Calculated properties

* tetragonal SrHg2Si2 (space group I4/mmm, tetragonal): r2SCAN meta-GGA cell volume per atom 23.3 Å³/atom
* Ca3SiO (space group Imma), +1% biaxial strain in the (001) plane: DFT (PBEsol) cell volume per atom 20.5 Å³/atom; vs expt.: unstrained Ca3SiO (Pnma): volume = 20.98 Å³/atom (diffraction)
* chalcopyrite AgInS2 (space group I-42d), -1% uniaxial strain along [100]: SevenNet-0 (machine-learned potential) cell volume per atom 25.3 Å³/atom; vs expt.: unstrained AgInS2 (I-42d): volume = 24.16 Å³/atom (diffraction)
* BaScIn2 (space group P4/mmm): DFT (PBEsol) cell volume per atom 28.0 Å³/atom